Benchmark for C10H14N2O6 (C2)

Volume
- lab: 9.14 Å³/atom (163 K, diffraction)
- calculated, r2SCAN+rVV10: 8.29 Å³/atom